Calculated properties

formula  space group  theory  remark  volume [Å³ per atom]  experimental value
TiMo  Cmmm  DFT (PBE)  -  16  -
SnZrSrBaO6  No. 82  MACE-MPA-0 (machine-learned potential)  -  15  -
ordered Al2Hf0.5Zr0.5O5  No. 38  MACE-MPA-0 (machine-learned potential)  -  11  -
ordered BTa0.5Nb0.5O4  No. 119  DFT (PBE)  -  9  -
AgSe  No. 216  DFT (PBE)  -  27  -
ordered Hf0.5Zr0.5O2  No. 88  PET-MAD-S 1.6 (machine-learned potential)  -  11  -
GaAlPt  No. 216  DFT (r2SCAN)  -  17  -
Zr5C2N3  No. 12  PET-MAD-S 1.6 (machine-learned potential)  -  13  -
ZnK2Te2  No. 72  PET-OMat-S (machine-learned potential)  -  37  -
Bi4Se3SCl4  No. 6  MACE-MPA-0+D3(BJ) (machine-learned potential)  -  27  -
ordered RbAg4Te1.5Se1.5  No. 25  DFT (PBEsol)  -  25  -
Ga2Al2P3As  Cm  DFT (r2SCAN)  -  21  -
ilmenite-type SnCaO3  -  rigid-ion Morse (force field)  -  13  volume 13.29 Å³/atom (diffraction)
AlRe2B2  No. 65  DFT (LDA)  -  10  -
ordered AlP0.25As0.25Sb0.5  No. 6  PET-OMat-S+D3(BJ) (machine-learned potential)  -  25  -
zinc-blende SnC  No. 216  MACE-MPA-0 (machine-learned potential)  -  16  -
BaCaZnN2  Cmcm  DFT (r2SCAN)  -  19  -
ordered Sc0.5Al0.5BN2  No. 6  DFT (LDA)  -  8  -
SnIn3  No. 139  PET-OMAD-S (machine-learned potential)  -  26  -
SiSn  P63mc  PET-OMat-S (machine-learned potential)  -  28  -
scheelite-type LuVO4  I41/a  DFT (PBE)  -  11  LuVO4 (I41/amd): volume 12.80 Å³/atom (298 K, diffraction)
Ni2Pd  No. 164  MACE-MPA-0 (machine-learned potential)  -  13  -
BaSr3In2Ta2O12  I4mm  MACE-MPA-0 (machine-learned potential)  -  14  -
h-ScN  -  DFT (PBE)  -  14  ScN (Fm-3m): volume 11.46 Å³/atom (diffraction)
rhombohedral BaTiO3  R3m  SevenNet-l3i5 (machine-learned potential)  -  14  volume 12.84 Å³/atom (diffraction)
ordered CdSe0.25Te0.75  No. 8  bond-order (force field)  -  32  -
FeNi3  No. 139  SevenNet-0 (machine-learned potential)  -  11  FeNi3 (Pm-3m): volume 11.14 Å³/atom (diffraction)
D011 Al3Ni  -  EAM (force field)  doubtful: it relaxed to a cell whose proportions differ from the given one's by over 8%  15  -
CsC8  No. 191  SevenNet-l3i5 (machine-learned potential)  -  15  -
InF3  No. 167  PW91  -  16  volume 15.19 Å³/atom (diffraction)
Hf5Ta3Si8  No. 25  PET-OMat-S (machine-learned potential)  -  17  -
TaMgN2  No. 123  DFT (PBEsol)  -  10  -